InPS₄ (space group I-4), +1.5% strain along [001], no Poisson relaxation / HSE06 hybrid DFT / calculated min. direct gap 3.647 eV; vs measured: unstrained InPS4 (I-4): band gap 3.44 eV
In2Al3AsBi4 (space group R3m), on the lattice of In2Al3AsSb4 / PET-OMAD-S (machine-learned potential) (remark: without LO-TO splitting) / highest-frequency Γ mode without LO–TO splitting 316 cm⁻¹